crystal	symmetry	system	theory	remark	result	observed
Sc2FeAlO6	#225	-	TPSS	-	calculated band gap 0.0 eV	-
perovskite BaZrS3	Pnma	+3% biaxial strain in the (010) plane	DFT (PBEsol)	-	lattice constant a 7.295 Å; lattice constant b 9.764 Å; lattice constant c 7.158 Å; density 4.231 g/cm³; mean distance to the nearest neighbour 2.670 Å; shortest distance from Ba to its first shell of neighbours 3.180 Å	BaZrS3 (distorted perovskite (GdFeO3 type), Pnma): a = 7.056, b = 9.962, c = 6.996 Å (single crystal, 100 K, Pnma setting, single-crystal X-ray diffraction, on the paper's own axes)
C54 TiSi2	-	under biaxial strain of +1% in the (001) plane	SevenNet-l3i5 (machine-learned potential)	-	energy relative to the unstrained cell 2.394 meV/atom; mean in-plane stress, positive in tension 2.666 GPa	-
ScGa2AlN4	#6	-	DFT (PBEsol)	doubtful: it includes the strain energy of another functional's geometry	formation energy -1.2 eV per atom	-
TiSiO4	#186	-	DFT (PBE)	-	electron effective mass 2.86 electron masses	-
rock-salt SnTe	#225	under biaxial strain of -1.5% in the (001) plane	DFT (PBEsol)	without LO-TO splitting	highest zone-center phonon 53 cm⁻¹	unstrained SnTe (rock salt, Fm-3m): zone-centre TO phonon = 3.2 meV (4 K)
Li2ClBr	#156	-	DFT (PBEsol)	-	volume 22 Å³ per atom	-
BiVSe4	#8	external pressure of 0.5 GPa	r2SCAN+rVV10	-	density of states within about 0.2 eV of the Fermi level 0.490 states/eV per atom; spin polarisation near the Fermi level 7.38 %; largest spin moment on one atom 1.050 μB	-
In3GaP4	#160	ε_[0001] = -1.5%, uniaxial	DFT (PBEsol)	-	electron effective mass 0.08 electron masses	-
LiTlSnP2	P-4m2	-	RPBE	-	calculated band gap 0.0 eV	-
GeZnO2	#166	-	PBE0@PBE	-	calculated band gap 2.1 eV	-
AlTaO4	#115	external pressure of 12 GPa	PET-OMat-S+D3(BJ) (machine-learned potential)	-	volume 9 Å³ per atom	AlTaO4 (C2/m) at ambient pressure: volume = 11.73 Å³/atom (diffraction)
AlVO4	#119	-	DFT (PBE)	-	calculated smallest direct gap 0.765 eV	-
RbAgVO3	#63	-	PBE+U	-	magnetic moment 0.2 μB per atom	-
diamond-cubic Ge	Fd-3m	-	PET-OMAD-S (machine-learned potential)	-	volume 23 Å³ per atom	volume = 22.64 Å³/atom (298 K, diffraction)
MnBi2Se4	-	sheet	DFT (r2SCAN)	-	magnetic moment 0.7 μB per atom	-
Pb2ZrTiO6	#25	-	SevenNet-l3i5+D3(BJ) (machine-learned potential)	-	volume 14 Å³ per atom	-
CaMgSeTe	#160	-	PET-OMat-S (machine-learned potential)	-	formation energy -1.4 eV per atom	-
MgCdNF	#156	under biaxial strain of -1.5% in the (0001) plane	PET-OMat-S (machine-learned potential)	-	lowest optical phonon at the zone centre (negative if imaginary) 66.53 cm⁻¹	-
CsLuS2	R-3m	-	DFT (PBE)	-	calculated smallest direct gap 2.764 eV	-
Ge7SeTe6	R3	-2.4% biaxial strain in the (0001) plane	HSE06@PBE	-	calculated smallest direct gap 0.912 eV	-
Li2ZrWO6	#146	under biaxial strain of -4.5% in the (0001) plane	PW91	-	hole mass (harmonic mean over directions) 1.759 m_e; energy relative to the unstrained cell 31.90 meV/atom; mean in-plane stress, positive in tension -10.95 GPa	-
RhNiAl2	#123	-	DFT (PBE)	-	elastic constant C13 145.0 GPa; elastic constant C33 228.8 GPa; elastic constant C44 113.3 GPa; Poisson's ratio (Hill average) 0.301; longitudinal speed of sound in a polycrystal 6.343 km/s; transverse speed of sound in a polycrystal 3.385 km/s	-
NbTi3Si2Ge2	#47	uniaxial [001] strain of +2%, laterally clamped	DFT (r2SCAN)	-	density of states within about 0.2 eV of the Fermi level 0.560 states/eV per atom; energy relative to the unstrained cell 4.632 meV/atom; uniaxial stress, positive in tension 4.701 GPa	-
Zr4ZnPbC2	#187	-	DFT (PBE)	-	formation energy -0.7 eV per atom	-
GaAlPAs	#160	under biaxial strain of +1% in the (11-20) plane	DFT (PBEsol)	-	lowest optical phonon at the zone centre (negative if imaginary) 81.52 cm⁻¹	-
CsSnI2Br	#123	under biaxial strain of +2.4% in the (001) plane	DFT (r2SCAN)	-	volume 48 Å³ per atom	-
CoPdCu	#164	under biaxial strain of -0.75% in the (0001) plane	DFT (PBE)	-	density of states within about 0.2 eV of the Fermi level 0.918 states/eV per atom; spin polarisation near the Fermi level -61.05 %; largest spin moment on one atom 1.727 μB	-
hcp Y	#194	-	DFT (PBE)	-	density of states within about 0.2 eV of the Fermi level 1.960 states/eV per atom; mean Fermi velocity 2.617 10⁵ m/s	-
Hg2Zn3S4Se	Imm2	-	DFT (PBEsol)	-	volume 22 Å³ per atom	-
Ge5C3	#215	ε_[001] = -1%, uniaxial	GFN1-xTB (tight binding)	-	volume 15 Å³ per atom	-
Ge2SbGaTe5	#156	(0001) biaxial strain, ε∥ = +1.6%, ε⊥ = 0	MS2	-	density of states within about 0.2 eV of the Fermi level 0.259 states/eV per atom	-